According to MS1, CrCo6Sn [P4/mmm] has a magnetization M of 1.6 Bohr magnetons per atom.
At the rev-vdW-DF2 level, CeRuSbO [P4/nmm] shows a magnetization M of 0.2 Bohr magnetons per atom.
At the LAK level, Ba2FePbO6 [Fm-3m] (at 3 GPa) (remark: not the ground state) shows a magnetization M of 0.4 Bohr magnetons per atom.
At the LAK level, CsTiSe2 [C2/c] (-2% biaxial strain in the (100) plane) shows a magnetization M of 0.2 Bohr magnetons per atom.
According to r²SCAN+SOC, PuIr3B2 [P6/mmm] (+0.8% biaxial strain in the (0001) plane) has a magnetization M of 0.8 Bohr magnetons per atom.
At the DFT-PBEsol level, Fe5GaCd2 [P4/mmm] (on the lattice of Fe5GaAl2) shows a magnetization M of 1.1 Bohr magnetons per atom.
According to DFT-HSE06, SmIn2O4Cl [P4/mmm] has a magnetization M of 0.6 Bohr magnetons per atom.
According to DFT-r2SCAN, FePt3Ni2 [Cmmm] has a magnetization M of 1.1 Bohr magnetons per atom.
At the DFT-PBEsol level, Na2MoF6 [P-31m] (+1.5% biaxial strain in the (10-10) plane, other dimensions held) shows a magnetization M of 0.2 Bohr magnetons per atom.
At the TM level, Pd9NiAg2 [P4/mmm] (-2% biaxial strain in the (001) plane) (remark: doubtful: the k-mesh, or the interpolation on it, may be too coarse) shows a magnetization M of 0.1 Bohr magnetons per atom.
According to DFT-PBEsol, CsMnBr3 [P63/mmc] (remark: not the ground state) has a magnetization M of 1.0 Bohr magnetons per atom.
According to HISS, ScFeC2 [Amm2] has a magnetization M of 0.4 Bohr magnetons per atom.
At the WC level, KNaMnH6 [F-43m] shows a magnetization M of 0.3 Bohr magnetons per atom.
At the DFT-r2SCAN level, V3Fe4 [I4/mmm] (+1% biaxial strain in the (001) plane) (remark: doubtful) shows a magnetization M of 0.9 Bohr magnetons per atom.
According to DFT-PBEsol, HfZrTi2Mn2Ru2 [P-4m2] has a magnetization M of 0.1 Bohr magnetons per atom.
According to HSE03, HfZrIr2Co2In2 [P-4m2] (-0.8% biaxial strain in the (001) plane) has a magnetization M of 0.3 Bohr magnetons per atom.
At the PBEsol+SOC level, MnAu2Sn [Fm-3m] shows a magnetization M of 1.0 Bohr magnetons per atom.
According to TASK, RaCrS2 [P4/nmm] (+3% biaxial strain in the (001) plane) has a magnetization M of 1.0 Bohr magnetons per atom.
At the PBEsol+SOC level, ScFe4Ga [F-43m] (spins parallel) shows a magnetization M of 1.0 Bohr magnetons per atom.
At the TASK level, RhCo4 [I4/m] shows a magnetization M of 1.7 Bohr magnetons per atom.
At the optB86b-vdW level, Zr2FeIn3 [P63/mmc] (remark: not the ground state) shows a magnetization M of 0.4 Bohr magnetons per atom.
At the TM level, Ni3Mg [I4/mmm] shows a magnetization M of 0.3 Bohr magnetons per atom.
According to DFT-PBEsol, Cr3Fe5 [Cmmm] (remark: doubtful) has a magnetization M of 0.4 Bohr magnetons per atom.
According to DFT-HSE06, KFeO3 [Pm-3m] (spins 120° spiral) has a magnetization M of 0.0 Bohr magnetons per atom.
According to optPBE-vdW, MnFeCoNi [R3m] (+4.5% biaxial strain in the (0001) plane) has a magnetization M of 0.9 Bohr magnetons per atom. As measured, unstrained MnFeCoNi (fcc, Fm-3m) has a saturation moment per atom of 0.19 μB (as-cast, not at 0 K).
According to DFT (LDA), Co2Ir2NiAg [Amm2] (spins parallel) has a magnetization M of 0.7 Bohr magnetons per atom.
At the DFT-PBEsol level, FeCo2Sn [P4/mmm] (+0.8% biaxial strain in the (001) plane) shows a magnetization M of 1.3 Bohr magnetons per atom. In experiments on FeCo2Sn (Fm-3m), the saturation moment per atom is 1.295 μB (film, 5 K, magnetometry).
According to WC, MnCo2PdNi4 [Pmmm] has a magnetization M of 1.1 Bohr magnetons per atom.
At the rev-vdW-DF2 level, MgRh2CoC [P4/mmm] shows a magnetization M of 0.2 Bohr magnetons per atom.
At the MS2 level, iron monosilicide [P6/mmm] shows a magnetization M of 0.7 Bohr magnetons per atom. When FeSi (phase not stated) is measured, the saturation moment per atom is 0.1 μB (5 K, disordered alloy, per Fe atom, magnetisation measurements).
At the DFT-PBEsol level, Ca2NiN2 [I4/mmm] (+2.4% shear strain between [001] and [110]) (remark: doubtful: it relaxed to a cell whose proportions differ from the given one's by over 8%) shows a magnetization M of 0.0 Bohr magnetons per atom.
According to TM, Be5Fe [F-43m] (+1.5% uniaxial strain along [001]) has a magnetization M of 0.3 Bohr magnetons per atom.